triclinic C16H48Ge4Ga2P2 (P-1, no. 2) / rVV10 (remark: doubtful) / harmonic mean of the directional hole effective masses: 3.773 m₀
cubic V4SiSe8 (F-43m, no. 216) / MS-B86bl / formation energy from the elements: -0.66 eV/atom
tetragonal SnPb4S2Te3 (I4mm, no. 107), +1.6% (001) biaxial strain / HSE06 hybrid DFT / calculated Eg^dir: 0.450 eV / strain-induced change in total energy: 5.528 meV/atom / mean in-plane stress σ∥ (positive = tensile): 1.738 GPa
monoclinic BaTa2S6 (C2/m, no. 12), +2% (100) biaxial strain / HSE06 hybrid DFT / largest Ta–ligand distance in the first coordination shell: 2.670 Å / out-of-plane strain ε⊥ for the (100) orientation: -1.393 %
TiAuF6 (Fm-3m), on the lattice of HfAuF6 / TPSS / mean density of states in a window of roughly ±0.2 eV centred on EF: 0.731 states/eV per atom
tetragonal Rh3Co5 (I-4m2, no. 119) / PET-OMat-S (machine-learned potential) (remark: without LO-TO splitting) / highest Γ-point phonon frequency: 223 cm-1
monoclinic Mo3S3SeTe2 (Cm, no. 8) / r²SCAN+D3(BJ) / average volume per atom: 20.9 Å^3/atom
tetragonal GdPd2Si2 (I4/mmm, no. 139), uniaxial strain ε = -1.5% along [001] / optPBE-vdW / average volume per atom: 17.6 Å^3/atom
orthorhombic Cr2N (Pbcn, no. 60) / r2SCAN meta-GGA / average volume per atom: 9.4 Å^3/atom [expt.: Cr2N (P-31m): volume = 9.97 Å³/atom (diffraction)]
tetragonal Cr3RuAl4 (P4/mmm, no. 123) / PET-OMat-S (machine-learned potential) / formation energy from the elements: -0.19 eV/atom
tetragonal AgCu2AsSe4 (I-42m, no. 121) / HSE06 hybrid DFT (remark: without LO-TO splitting) / highest Γ-point phonon frequency: 273 cm-1
rhombohedral Nb6Re (R-3, no. 148) / r2SCAN meta-GGA / D_calc: 10.15 g/cm^3 / nearest-neighbor distance averaged over all atoms: 2.762 Å / a-axis lattice constant: 12.06 Å / unit-cell parameter c: 2.896 Å / average distance from the Re site to its 8 nearest neighbors: 2.795 Å